Simulation summary

HgMg3Te4 (P-43m)
functional: WC
mean atomic volume: 34.1 Å^3/atom

rutile molybdenum(IV) oxide
functional: r²SCAN
mean atomic volume: 11.4 Å^3/atom
experiment: volume = 11.02 Å³/atom (diffraction)

W2SnS4Se2 (Cm)
functional: PET-MAD-S 1.6+D3(BJ) (machine-learned potential)
mean atomic volume: 20.6 Å^3/atom

dibarium silicate (Ba2SiO4) (P21/m)
functional: MACE-MPA-0 (machine-learned potential)
mean atomic volume: 18.7 Å^3/atom
experiment: Ba2SiO4 (Pnma): volume = 15.84 Å³/atom (diffraction)

MoRb2KSe4 (I-42m)
functional: PBEsol
mean atomic volume: 32.9 Å^3/atom

NbTaK2O6 (I4mm)
functional: PBEsol
mean atomic volume: 12.7 Å^3/atom

Pd6TiY (Pmm2)
functional: r²SCAN
mean atomic volume: 16.1 Å^3/atom

copper germanium selenide (Cu2GeSe3) (Cmc21)
functional: r²SCAN
mean atomic volume: 21.6 Å^3/atom
experiment: Cu2GeSe3 (Cc): volume = 21.48 Å³/atom (293 K, diffraction)

SnAg2STe2 (Cmc21)
functional: HSE06
mean atomic volume: 30.4 Å^3/atom

NbRuO4 (P-421m)
functional: r2SCAN+D3(BJ)
mean atomic volume: 11.0 Å^3/atom

MoInO4 (C2/c)
functional: r²SCAN
mean atomic volume: 11.6 Å^3/atom

ilmenite-type MgGeO3 (R-3)
functional: MACE-MPA-0 (machine-learned potential)
mean atomic volume: 10.1 Å^3/atom
experiment: volume = 9.67 Å³/atom (diffraction)

InPd6Gd2 (P-3m1)
functional: MACE-MPA-0 (machine-learned potential)
mean atomic volume: 19.6 Å^3/atom

SrInP (Pnma)
functional: PET-MAD-S 1.6 (machine-learned potential)
mean atomic volume: 27.5 Å^3/atom

TiZr4In (P2/m)
functional: r2SCAN+SOC
mean atomic volume: 21.8 Å^3/atom

SnNbCa (I4/mmm)
functional: PET-MAD-S 1.6 (machine-learned potential)
mean atomic volume: 25.0 Å^3/atom

IrRh2Co5 (C2221)
functional: PET-OMat-S (machine-learned potential)
mean atomic volume: 12.2 Å^3/atom

TiZrIn2F10 (Cm)
functional: PBEsol
mean atomic volume: 19.9 Å^3/atom

Ruddlesden-Popper dibarium stannate (I4/mmm)
functional: HSE06
mean atomic volume: 16.3 Å^3/atom
experiment: volume = 16.17 Å³/atom (diffraction)

Cu10NiCo5 (Amm2)
functional: EAM (force field)
mean atomic volume: 11.5 Å^3/atom

Ta3Li2N5 (C2/m)
functional: r2SCAN+D3(BJ)
mean atomic volume: 9.8 Å^3/atom

Ag3AuMg (Cmcm)
functional: MACE-MPA-0 (machine-learned potential)
mean atomic volume: 18.0 Å^3/atom

Nb3C2 (R-3c)
functional: r²SCAN
mean atomic volume: 13.0 Å^3/atom

HfTa2WC4 (P2/m)
functional: r²SCAN
mean atomic volume: 11.2 Å^3/atom

Ga2ZnSr (Cmcm)
functional: r²SCAN
mean atomic volume: 21.2 Å^3/atom

PtIr3Eu2 (R-3m)
functional: r²SCAN
mean atomic volume: 18.6 Å^3/atom

Nb4Na3KO12 (Im-3m)
functional: HSE06
mean atomic volume: 12.3 Å^3/atom

In6N5As (P31m)
functional: PBEsol
mean atomic volume: 17.1 Å^3/atom

AuCu2Ni8 (C2/m)
functional: PBEsol
mean atomic volume: 11.2 Å^3/atom

Ba2SnBi2 (Cmc21)
functional: PET-MAD-S 1.6 (machine-learned potential)
mean atomic volume: 40.6 Å^3/atom

CoSBr (C2/m)
functional: r2SCAN+rVV10
mean atomic volume: 19.3 Å^3/atom

SnSe3 (P21/m)
functional: r²SCAN
mean atomic volume: 28.8 Å^3/atom